DFT results

## BaSrCa2Se4 (P2/m), (10-1) surface, ending in Se over SrCa, from the bulk band edges
DFT-HSE06 results
electron affinity (EA): 2.43 eV

## Ca3Mg2Cu2Sb4 (10-10) surface (P-3m1), terminated by a half-occupied layer of Ca, with MgCuSb2 beneath, from the bulk band edges
r²SCAN+rVV10 results
electron affinity (EA): 2.10 eV

## CoSc7Cl12 (10-10) surface (R-3), Cl-terminated, with Cl, a half-occupied layer of Sc2Cl2, ScCl, Cl, ScCl and CoSc beneath, from the bulk band edges
DFT-HSE06 results
electron affinity (EA): 3.60 eV

## Ca4GeSi (R-3m), (01-15) surface, ending in Ca over Ge, from the bulk band edges
DFT-r2SCAN results
electron affinity (EA): 2.73 eV

## RuSbS (P21/c), (100) surface, ending in S over Ru, from the bulk band edges
DFT-r2SCAN results
electron affinity (EA): 4.11 eV

## Al6Ge5 (0001) surface (R-3c), Ge-terminated, with 3 Al beneath, from the bulk band edges
DFT-HSE06 results
electron affinity (EA): 4.29 eV

## Cu2ZnO4 (111) surface (Fd-3m), Zn-terminated, with 3 O beneath, from the bulk band edges
DFT-HSE06 results
electron affinity (EA): 6.97 eV

## Ba2MnUO6 (210) surface (Fm-3m), terminated by O (out of Ba2O2), with MnUO3 (out of MnUO4) and Ba2O2 beneath, from the bulk band edges
DFT-HSE06 results
electron affinity (EA): 2.16 eV

## ScAlTeO6 (10-11) surface (P-31c), terminated by a half-occupied layer of ScO2, with Al beneath, from the bulk band edges
DFT-r2SCAN results
electron affinity (EA): 3.10 eV

## half-Heusler TaCoSn (F-43m), (110) surface, ending in TaCoSn over TaCoSn, from the bulk band edges
DFT-r2SCAN results
electron affinity (EA): 3.70 eV

## CuInTeS (011) surface (I212121), Te-terminated, with In beneath, from the bulk band edges
DFT-HSE06 results
electron affinity (EA): 4.35 eV

## Ba2YMoO6 (P-1), (001) surface, ending in YMoO4 over O, from the bulk band edges
DFT-HSE06 results
electron affinity (EA): 2.88 eV

## ordered In0.75Al0.25P (110) surface (P-43m), InAlP2-terminated, with P beneath, from the bulk band edges
DFT-HSE06 results
electron affinity (EA): 3.84 eV

## Cu2InGaSe4 (101) surface (I-4), Cu-terminated, with Se beneath, from the bulk band edges
DFT-r2SCAN results
electron affinity (EA): 4.73 eV

## Mn2InCr3Se8 (10-10) surface (R-3m), terminated by a half-occupied layer of Cr2Se4, with Se beneath, from the bulk band edges
DFT-HSE06 results
electron affinity (EA): 4.87 eV

## Ba4MnGa2S6F4 (Cmce), (201) surface, ending in S over Ga, from the bulk band edges
DFT-r2SCAN results
electron affinity (EA): 1.96 eV

## PdZrF6 (01-12) surface (R-3), F-terminated, with 2 F beneath, from the bulk band edges
DFT-HSE06 results
electron affinity (EA): 5.16 eV

## NaCaAlF6 (10-10) surface (P321), F-terminated, with F, F and Na beneath, from the bulk band edges
DFT-r2SCAN results
electron affinity (EA): 1.78 eV

## SrVO3 (P21/m), (001) surface, ending in O over Sr, from the bulk band edges
r²SCAN+U results
electron affinity (EA): 2.62 eV

## Ni5O8 (110) surface (C2/m), O-terminated, with O and Ni beneath, from the bulk band edges
DFT-HSE06 results
electron affinity (EA): 4.95 eV

## LaSF (111) surface (P4/nmm), La-terminated, with S beneath, from the bulk band edges
DFT-r2SCAN results
electron affinity (EA): 2.75 eV

## GaCr(BO3)2 (11-20) surface (R-3), O-terminated, with 2 O beneath, from the bulk band edges
r²SCAN+U results
electron affinity (EA): 4.02 eV

## BaZnCl4 (010) surface (Pbcn), terminated by 2 Cl, with Zn beneath, from the bulk band edges
r²SCAN+rVV10 results
electron affinity (EA): 2.51 eV

## HIO3 (P212121), (001) surface, ending in O over I, from the bulk band edges
DFT-HSE06 results
electron affinity (EA): 4.15 eV

## BaAgSF (102) surface (P4/nmm), AgF-terminated, with BaS beneath, from the bulk band edges
DFT-HSE06 results
electron affinity (EA): 2.15 eV

## Cu4NiSi2S7 (1-21) surface (P1), terminated by 5 S (out of 7 S), with Cu4NiSi2 beneath, from the bulk band edges
DFT-r2SCAN results
electron affinity (EA): 5.12 eV

## TlPbI3 (010) surface (Cmcm), terminated by a half-occupied layer of Tl, with 2 I beneath, from the bulk band edges
r²SCAN+rVV10 results
electron affinity (EA): 3.09 eV

## 6H-ZnSe (10-10) surface (P63mc), terminated by a half-occupied layer of ZnSe, with ZnSe beneath, from the bulk band edges
DFT-HSE06 results
electron affinity (EA): 3.95 eV
experiment: ZnSe (F-43m): electron affinity 4.09 eV (approximate value)

## c-Si (100) surface, Si-terminated, with Si beneath, from the bulk band edges
DFT-HSE06 results
electron affinity (EA): 4.23 eV
experiment: electron affinity 3.83 eV ((100) face, angle-resolved UPS)

## Rb2Gd4Cu4S9 (20-1) surface (C2/m), S-terminated, with S and Cu beneath, from the bulk band edges
DFT-r2SCAN results
electron affinity (EA): 4.05 eV

## C24H24Cl6Cu2N4O8 (01-1) surface (P-1), Cl-terminated, with HCl, Cl, a half-occupied layer of C2H2, CH2 and H beneath, from the bulk band edges
DFT-HSE06 results
electron affinity (EA): 3.13 eV

## Ba3ZnNb2O9 (10-10) surface (P-3m1), terminated by a half-occupied layer of BaZnO, with 2 O beneath, from the bulk band edges
DFT-HSE06 results
electron affinity (EA): 1.57 eV